RuPt2NiSi2 in R-3m, at 5 GPa by LDA → unit cell dimension a 3.225 Å, c-axis lattice parameter 27.78 Å, crystallographic density Dx 12.07 g cm⁻³, avg. NN distance rNN 2.356 Å, shortest Ni–neighbor distance in the first coordination shell 2.270 Å, maximum distance from Ni to its first-shell neighbors 2.270 Å
Ag2CuSn in Pm, +1.2% uniaxial strain along [010] by PBE → unit cell dimension a 5.142 Å, lattice parameter b 4.726 Å, c-axis lattice parameter 5.908 Å, crystallographic density Dx 9.207 g cm⁻³, avg. NN distance rNN 2.848 Å, shortest Ag–neighbor distance in the first coordination shell 2.820 Å
LiNbO3-type TaLiO3 by r2SCAN → unit cell dimension a 5.137 Å, c-axis lattice parameter 13.80 Å, crystallographic density Dx 7.453 g cm⁻³, avg. NN distance rNN 1.936 Å; vs measured: a = 5.155, c = 13.784 Å (undoped, melt Li/Ta 0.951, powder X-ray diffraction), density 7.454 g/cm³ (R3c)
MnFePtNi9 in P4mm, -1.6% biaxial strain in the (110) plane by PBEsol → unit cell dimension a 3.528 Å, c-axis lattice parameter 10.44 Å, crystallographic density Dx 10.67 g cm⁻³, avg. NN distance rNN 2.445 Å, shortest Fe–neighbor distance in the first coordination shell 2.430 Å, maximum distance from Fe to its first-shell neighbors 2.529 Å
Pt3SeS5 in P3m1, +3% biaxial strain in the (0001) plane by rev-vdW-DF2 → unit cell dimension a 3.725 Å, c-axis lattice parameter 13.97 Å, crystallographic density Dx 8.158 g cm⁻³, avg. NN distance rNN 2.449 Å, shortest Pt–neighbor distance in the first coordination shell 2.438 Å, maximum distance from Pt to its first-shell neighbors 2.512 Å
NbNO in I41md by PBE → unit cell dimension a 3.936 Å, c-axis lattice parameter 10.38 Å, crystallographic density Dx 5.078 g cm⁻³, avg. NN distance rNN 1.940 Å, shortest Nb–neighbor distance in the first coordination shell 1.923 Å, maximum distance from Nb to its first-shell neighbors 2.079 Å
AgPt2IrMo4 in Pmm2, +0.75% equibiaxial strain in (001) by r2SCAN → unit cell dimension a 2.763 Å, lattice parameter b 4.524 Å, c-axis lattice parameter 9.869 Å, crystallographic density Dx 14.46 g cm⁻³, avg. NN distance rNN 2.757 Å, shortest Ir–neighbor distance in the first coordination shell 2.746 Å
PbZrBa2O6 in I4/m, +0.8% equibiaxial strain in (001) by PBEsol → unit cell dimension a 5.991 Å, c-axis lattice parameter 8.454 Å, crystallographic density Dx 7.324 g cm⁻³, avg. NN distance rNN 2.233 Å, shortest O–neighbor distance in the first coordination shell 2.071 Å, maximum distance from O to its first-shell neighbors 2.184 Å
WMoO6 in P4/mmm, at 2.5 GPa by r2SCAN → unit cell dimension a 3.788 Å, c-axis lattice parameter 7.576 Å, crystallographic density Dx 5.739 g cm⁻³, avg. NN distance rNN 1.892 Å
rock-salt SrS by PBEsol → unit cell dimension a 5.976 Å, crystallographic density Dx 3.724 g cm⁻³, avg. NN distance rNN 2.988 Å; vs measured: a = 6.02 Å, density 3.7 g/cm³ (cubic, 288 K)
W2NbCN2 in P3m1 by PBE → unit cell dimension a 2.924 Å, c-axis lattice parameter 8.620 Å, crystallographic density Dx 13.03 g cm⁻³, avg. NN distance rNN 2.187 Å
ZnCoO3 in R-3, uniaxially strained by -1% along [0001] by PBEsol → unit cell dimension a 4.898 Å, c-axis lattice parameter 13.38 Å, crystallographic density Dx 6.177 g cm⁻³, avg. NN distance rNN 1.877 Å, shortest O–neighbor distance in the first coordination shell 1.855 Å, maximum distance from O to its first-shell neighbors 1.964 Å
ordered Ta0.5Nb0.5N in Pmm2 by PBE → unit cell dimension a 2.891 Å, lattice parameter b 2.957 Å, c-axis lattice parameter 5.120 Å, crystallographic density Dx 11.45 g cm⁻³, avg. NN distance rNN 2.228 Å
CrO3 in Ama2, uniaxially strained by +3% along [100] by r2SCAN+D3(BJ) → unit cell dimension a 5.894 Å, lattice parameter b 8.215 Å, c-axis lattice parameter 4.666 Å, crystallographic density Dx 2.940 g cm⁻³, maximum distance from Cr to its first-shell neighbors 1.759 Å, ⟨ε⊥⟩ -0.775 %; vs measured: CrO3 (Ama2): a = 5.743, b = 8.557, c = 4.789 Å (diffraction, on the paper's own axes); unstrained CrO3 (orthorhombic, Ama2): density 2.81 g/cm³
GePb3C3Sn in Pmm2 by r2SCAN → unit cell dimension a 3.782 Å, lattice parameter b 7.932 Å, c-axis lattice parameter 5.523 Å, crystallographic density Dx 8.508 g cm⁻³, avg. NN distance rNN 2.330 Å
Hf2GeSiO8 in I-4, -0.8% equibiaxial strain in (001) by PBEsol → unit cell dimension a 4.741 Å, c-axis lattice parameter 10.48 Å, crystallographic density Dx 8.260 g cm⁻³, avg. NN distance rNN 1.779 Å, shortest Ge–neighbor distance in the first coordination shell 1.765 Å, maximum distance from Ge to its first-shell neighbors 1.765 Å
GeSi2O6 in C2, +0.5% equibiaxial strain in (001) by r2SCAN → unit cell dimension a 8.694 Å, lattice parameter b 4.927 Å, c-axis lattice parameter 5.485 Å, crystallographic density Dx 3.177 g cm⁻³, avg. NN distance rNN 1.631 Å, shortest Si–neighbor distance in the first coordination shell 1.614 Å
Al2LuLaO6 in I-42m by PBE → unit cell dimension a 5.306 Å, c-axis lattice parameter 7.578 Å, crystallographic density Dx 7.221 g cm⁻³, avg. NN distance rNN 2.007 Å, shortest La–neighbor distance in the first coordination shell 2.491 Å, maximum distance from La to its first-shell neighbors 2.895 Å
C15 Al2Ca, P = 0.5 GPa by PBEsol → unit cell dimension a 7.922 Å, crystallographic density Dx 2.513 g cm⁻³, avg. NN distance rNN 2.962 Å, shortest Ca–neighbor distance in the first coordination shell 3.284 Å, maximum distance from Ca to its first-shell neighbors 3.430 Å, volume strain εV -0.817 %; vs measured: Al2Ca (Cu2Mg type, Fd-3m) at ambient pressure: a = 8.038 Å; Al2Ca (Fd-3m) at ambient pressure: density 2.405 g/cm³ (X-ray density)
WN in P63/mmc by PBEsol → unit cell dimension a 2.823 Å, c-axis lattice parameter 5.749 Å, crystallographic density Dx 16.55 g cm⁻³, avg. NN distance rNN 2.173 Å, minimum nearest-neighbour distance for W 2.173 Å; vs measured: WN (phase not stated): density 15940 kg/m³
ReMoSe4 in P-6m2, P = 4.5 GPa by PBE+D3(BJ) → unit cell dimension a 3.195 Å, c-axis lattice parameter 12.26 Å, crystallographic density Dx 9.162 g cm⁻³, avg. NN distance rNN 2.511 Å, shortest Se–neighbor distance in the first coordination shell 2.505 Å, maximum distance from Se to its first-shell neighbors 2.516 Å
Ni2Pt2GeSi3 in Pm, -1.6% equibiaxial strain in (001) by PBEsol → unit cell dimension a 5.236 Å, lattice parameter b 3.449 Å, c-axis lattice parameter 5.999 Å, crystallographic density Dx 10.18 g cm⁻³, avg. NN distance rNN 2.338 Å, shortest Ni–neighbor distance in the first coordination shell 2.279 Å
HfVO4 in P-421m, -1% biaxial strain in the (001) plane by PBEsol → unit cell dimension a 4.636 Å, c-axis lattice parameter 6.134 Å, crystallographic density Dx 7.390 g cm⁻³, avg. NN distance rNN 1.938 Å, shortest Hf–neighbor distance in the first coordination shell 2.035 Å, maximum distance from Hf to its first-shell neighbors 2.108 Å
NiTlCaO4 in P212121 by PBE+U → unit cell dimension a 5.724 Å, lattice parameter b 6.653 Å, c-axis lattice parameter 10.64 Å
AlB7N8 in Pmm2, at 3 GPa by PBE+D3(BJ) → unit cell dimension a 2.568 Å, lattice parameter b 12.41 Å, c-axis lattice parameter 4.517 Å, crystallographic density Dx 2.477 g cm⁻³, avg. NN distance rNN 1.472 Å, shortest B–neighbor distance in the first coordination shell 1.327 Å
Pd2Mn in Pnma, +1% equibiaxial strain in (001) by PBEsol → unit cell dimension a 5.452 Å, lattice parameter b 3.969 Å, c-axis lattice parameter 7.983 Å, crystallographic density Dx 10.30 g cm⁻³, avg. NN distance rNN 2.639 Å, shortest Mn–neighbor distance in the first coordination shell 2.635 Å
InAlP2 in P-4m2 by r2SCAN → unit cell dimension a 4.014 Å, c-axis lattice parameter 11.39 Å, crystallographic density Dx 3.687 g cm⁻³, avg. NN distance rNN 2.441 Å
ordered Ti0.8Zr0.2N in R-3m, P = 6 GPa by PBEsol → unit cell dimension a 3.005 Å, c-axis lattice parameter 36.86 Å, crystallographic density Dx 6.095 g cm⁻³, avg. NN distance rNN 2.111 Å, mean distance between the titanium site and the 6 closest atoms 2.102 Å
LuLaO3 in P3m1 by PBEsol → unit cell dimension a 3.729 Å, c-axis lattice parameter 5.855 Å, crystallographic density Dx 8.522 g cm⁻³, avg. NN distance rNN 2.255 Å
MnSr2O4 in I4/mmm, -0.8% equibiaxial strain in (001) by PBE → unit cell dimension a 3.782 Å, c-axis lattice parameter 12.69 Å, crystallographic density Dx 5.383 g cm⁻³, avg. NN distance rNN 2.099 Å, shortest O–neighbor distance in the first coordination shell 1.891 Å, maximum distance from O to its first-shell neighbors 1.977 Å; vs measured: unstrained MnSr2O4 (K2MgF4 type, I4/mmm): a = 3.79, c = 12.43 Å
BaZnF4 in R-3m, at 10 GPa by PBEsol → unit cell dimension a 3.977 Å, crystallographic density Dx 5.753 g cm⁻³, avg. NN distance rNN 2.161 Å, shortest Ba–neighbor distance in the first coordination shell 2.506 Å, maximum distance from Ba to its first-shell neighbors 2.547 Å, volume strain εV -9.546 %
Cs2RbGdCl6 in Fm-3m by PBE+U → unit cell dimension a 11.64 Å